Calculated properties

Calculations on HgK (P-1) (biaxial ε∥ = +1.5%, (001) plane) with GGA-PBEsol yield a distance from K to its farthest first-shell neighbor of 4.307 Å and a perpendicular strain ε⊥ along the (001) normal of -1.201 %.
With GGA-PBEsol, we obtain for Cr2MoN3 (P-62m) (P-62m order with 50% unlike pairs) a density of states within about 0.4 eV of the Fermi energy of 0.644 states/eV per atom.
With GGA-PBEsol, we obtain for AlZnScO4 (R3m) a CBM effective mass of 0.40 m₀.
Calculations on AuCdGe8 (Cmmm) with GGA-PBE yield a volume of 22 Å³/atom.
With GGA-PBE, we obtain for a sheet of In3GaSe4 (+1.2% uniaxial strain in its plane, at right angles to a shortest lattice vector) (remark: doubtful) an electron affinity χ of 4.6 eV.
With GGA-PBE, we obtain for zinc-blende GeC (+2.4% [111] uniaxial strain) a lattice constant a of 4.638 Å, a density of 5.639 g cm⁻³, an average distance from each atom to its closest neighbor of 2.000 Å, a shortest C–neighbor distance in the first coordination shell of 2.000 Å, a distance from C to its farthest first-shell neighbor of 2.032 Å and an average transverse strain of -0.220 %.
Calculations on rock-salt YSb (Fm-3m) (using the YBi cell parameters) with GGA-PBE (remark: without LO-TO splitting) yield a highest optical phonon frequency at Γ of 139 cm-1.
Calculations on MnSbS3 (R-3) (biaxial ε∥ = -1.6%, (0001) plane) with rVV10 yield a harmonic average of the effective mass of holes over crystal directions of 1.425 m₀, a maximum atom-resolved spin moment of 2.458 Bohr magnetons, an E(ε) − E(0) of 4.813 meV atom⁻¹ and a ⟨σ∥⟩ (tension positive) of -2.335 GPa.
With PBEsol+U, we obtain for Na3Co3GeO8 (P2/m) a theoretical E_gap of 2.4 eV.
With HSEsol, we obtain for ordered Cd3P0.5As1.5 (R-3m) a theoretical E_gap of 0.0 eV.
Calculations on ordered Hf0.25Zr0.25Ti0.5O2 (Pm) with SevenNet-l3i5 (machine-learned potential) yield a volume of 11 Å³/atom.
Calculations on SnZrPb2O6 (Pmm2) with LDA (remark: doubtful: it includes the strain energy of another functional's geometry) yield an energy relative to the Imm2 ordering of 8.700 meV atom⁻¹.
With PW91, we obtain for WCrN2 (Pmm2) a density of states within about 0.2 eV of the Fermi energy of 0.621 states/eV per atom and a mean magnitude of the group velocity on the Fermi surface of 3.381 10⁵ m/s.
Calculations on Sc2Ge2Te5 (P-3m1) (-0.5% [11-20] uniaxial strain) with rev-vdW-DF2 (remark: doubtful) yield a CBM effective mass of 0.49 m₀.
Measurements on unstrained GeO2 (P42/mnm) find a static permittivity of 14.5 (single crystal, in the basal plane, infrared reflectance). With GGA-PBEsol, we obtain for rutile GeO2 (-0.75% [001] uniaxial strain) an ε(0) of 14.
Calculations on W4S5Se3 (Pm) (+1% biaxial strain in the (001) plane, other dimensions held) with LDA yield a theoretical E_gap of 0.7 eV.